Co1 F6 Fe1 (#148) by CHGNet 0.3.0 (machine-learned potential) -> mean atomic volume 13 Å³/atom
C1 Ga1 Rh3 (#221) by HSE06 -> mean atomic volume 13 Å³/atom
Li4 Nb4 O7 S1 (#8), +1.5% (001) biaxial strain by CHGNet 0.3.0 (machine-learned potential) -> mean atomic volume 11 Å³/atom
Al2 Mo2 Ti1 (#127), -3.6% (110) biaxial strain by PBEsol -> mean atomic volume 15 Å³/atom
cubic BaZrO₃ (#221), -3% (110) biaxial strain by PBEsol -> mean atomic volume 14 Å³/atom; vs experimental value: unstrained BaZrO3 (Pm-3m): volume = 14.73 Å³/atom (diffraction)
ZrMoSi (Pnma) by PBEsol -> mean atomic volume 17 Å³/atom
As2 Cu3 K1 Rb2 (#166) by PBEsol -> mean atomic volume 26 Å³/atom
Pb3CdSeTe3 (Cm), at 6 GPa by GFN1-xTB (tight binding) -> mean atomic volume 27 Å³/atom
As2 Ga3 P1 (#15) by BEEF-vdW -> mean atomic volume 19 Å³/atom
HfGa2-type TiAl₂, +1.5% (001) biaxial strain by PBEsol -> mean atomic volume 16 Å³/atom; vs experimental value: unstrained TiAl2 (Cmmm): volume = 16.09 Å³/atom (diffraction)
As1 Cu5 Mn1 (#123), 20 GPa by PBEsol -> mean atomic volume 12 Å³/atom
Ba1 S4 Sr1 Ti1 (#11) by PBEsol -> mean atomic volume 26 Å³/atom